Computed values

At the EAM (force field) level, FeCo3Pd3 (R3m) shows a volume of 13.0 Å³/atom.

As measured, unstrained Ti2N (P42/mnm) has a volume of 12.37 Å³/atom (diffraction). At the SevenNet-l3i5 (machine-learned potential) level, epsilon-Ti2N ((110)-plane biaxial strain: +1.2%) shows a volume of 12.6 Å³/atom.